DFT results

According to SCAN, cubic titanium hydride has a density of states N(E) averaged over approximately EF ± 0.2 eV of 0.542 states/eV per atom and a Fermi velocity averaged over the Fermi surface of 1.993 10⁵ m/s.
According to r²SCAN, HfTaNb2C4 in P4/mmm (remark: without LO-TO splitting) has a highest optical phonon frequency at Γ of 642 1/cm.
According to PBEsol on HSE06 bands+SOC, AlBP2 in P-4m2 (-1.5% biaxial strain in the (110) plane) has a directionally averaged electron mobility at 300 K of 613.9 cm2/V·s, an electron mobility at 300 K averaged over directions in the strained plane of 589.1 cm2/V·s, an electron mobility perpendicular to the strained plane at 300 K of 663.4 cm2/V·s, a hole mobility μh at 300 K (averaged over directions) of 830.0 cm2/V·s, a ⟨μh⟩ in the strained plane (300 K) of 837.4 cm2/V·s and an out-of-plane hole mobility at 300 K (normal to the strain plane) of 815.3 cm2/V·s.
At the PET-OMAD-S (machine-learned potential) level, rutile-type iridium oxide (pressure: 9 GPa) shows a shear modulus (VRH average) of 91.40 GPa, an aggregate Young's modulus Y (VRH) of 250.7 GPa, a c11 of 351.1 GPa, a c12 of 326.2 GPa, a c13 of 235.0 GPa and a c33 of 689.0 GPa.
At the SevenNet-l3i5 (machine-learned potential) level, ordered Ge0.5Si0.5C in R3m (under biaxial strain of -2.4% in the (11-20) plane) shows an elastic strain energy of 14.93 meV per atom and a mean in-plane stress (negative in compression) of -8.593 GPa.
Experimentally, unstrained WC (hexagonal, P-6m2) has a = 2.9, c = 2.83 Å and a density of 15630 kg/m³. According to GGA-PBEsol, hexagonal tungsten carbide (under biaxial strain of +2.25% in the (10-10) plane) has a c of 2.892 Å, a density of 15.31 g cm⁻³, a mean nearest-neighbour distance of 2.203 Å, a minimum first-shell coordination distance d_min of C of 2.203 Å, a longest C–X distance (X = first-shell neighbor) of 2.225 Å and a relative change in the (10-10) interplanar spacing of -1.261 %.
According to PET-OMAD-S (machine-learned potential), zinc-blende beryllium telluride (pressure: 4 GPa) has a longitudinal sound velocity vl (polycrystalline) of 4.859 km s⁻¹, a polycrystalline shear wave velocity of 2.736 km s⁻¹ and a ΘD (elastic) of 329.3 K.
At the PBE+D3(BJ) level, GeSSe in P3m1 ([0001] axis strained uniaxially by -1.5%) shows a c44 of 12.36 GPa and a ν (Hill average) of 0.274.
According to GGA-PBEsol, ordered Sc0.5Al0.5N in P4/mmm has a volume per atom of 9.9 Å3/atom.
In experiments on LiAu3 (Pm-3m), the volume is 15.68 Å³/atom (diffraction). According to LDA, LiAu3 in Pm-3m has a volume per atom of 15.3 Å3/atom.
At the GGA-PBE level, fluorite-type lanthanum dihydride (under biaxial strain of +3% in the (001) plane) shows a density of states N(E) averaged over approximately EF ± 0.2 eV of 0.324 states/eV per atom, a Fermi velocity averaged over the Fermi surface of 5.063 10⁵ m/s, an elastic strain energy of 7.002 meV per atom and a mean in-plane stress (negative in compression) of 2.455 GPa.
At the GGA-PBE level, ScAl2N3 in P3m1 shows a reciprocal of the direction-averaged inverse hole effective mass of 1.784 m₀.
Experiment gives Ge (Fd-3m) at ambient pressure a Young's modulus of 132 GPa. Experiment gives Ge (diamond, Fd-3m) at ambient pressure a shear modulus of 56.6 GPa (isotropic polycrystal average). At the GGA-PBEsol level, hexagonal-diamond germanium (pressure: 3 GPa) shows a shear modulus (VRH average) of 48.84 GPa, an aggregate Young's modulus Y (VRH) of 122.2 GPa, a c11 of 152.5 GPa, a c12 of 50.87 GPa, a c13 of 37.40 GPa and a c33 of 180.2 GPa.
As measured, unstrained SiO2 (P42/mnm) has an optical gap of 8.75 eV (single crystal, 290 K, optical absorption threshold). According to GGA-PBEsol, alpha-quartz silica (under biaxial strain of -1.2% in the (0001) plane) has a computed minimum direct band gap of 6.029 eV.
According to PET-OMat-S (machine-learned potential), WMoSi in F-43m (lattice fixed to that of WRuSi) has a lowest zone-center optical phonon frequency (negative if imaginary) of 205.4 1/cm.
According to LDA, RuGa in R-3m has a density of states N(E) averaged over approximately EF ± 0.4 eV of 0.779 states/eV per atom.
According to GGA-PBE, L12 TiRh3 has a density of states N(E) averaged over approximately EF ± 0.2 eV of 0.918 states/eV per atom and a Fermi velocity averaged over the Fermi surface of 4.031 10⁵ m/s.
At the PET-MAD-S 1.6 (machine-learned potential) level, NaAs3 in R-3m (remark: doubtful: the cell is unstable against strain in DFT) shows a shear modulus (VRH average) of 1.98 GPa, an aggregate Young's modulus Y (VRH) of 5.62 GPa, a c11 of 17.30 GPa, a c12 of 12.11 GPa, a c13 of 6.15 GPa and a c33 of 19.34 GPa.
Experimentally, Ba2N (R-3m) at ambient pressure has a volume of 35.03 Å³/atom (293 K, diffraction). At the r2SCAN+rVV10 level, dibarium nitride in R-3m (pressure: 2 GPa) shows a volume per atom of 31.9 Å3/atom.
According to GGA-PBE, sphalerite-type cadmium telluride (under biaxial strain of +1.5% in the (001) plane) has an elastic strain energy of 1.887 meV per atom and a mean in-plane stress (negative in compression) of 0.548 GPa.
According to LDA, antifluorite magnesium silicide ((001)-plane biaxial strain: -2.4%, cell clamped out of plane) has an elastic strain energy of 11.81 meV per atom and a mean in-plane stress (negative in compression) of -4.026 GPa.
At the r²SCAN level, rorisite (CaFCl) in P4/nmm (under biaxial strain of -3% in the (001) plane) shows an effective mass of electrons of 0.67 m₀.
According to r²SCAN, ZrNbSi in P3m1 has a volume per atom of 19.5 Å3/atom.
According to PW91, L10 TiGa has a density of states N(E) averaged over approximately EF ± 0.2 eV of 0.718 states/eV per atom and a Fermi velocity averaged over the Fermi surface of 4.206 10⁵ m/s.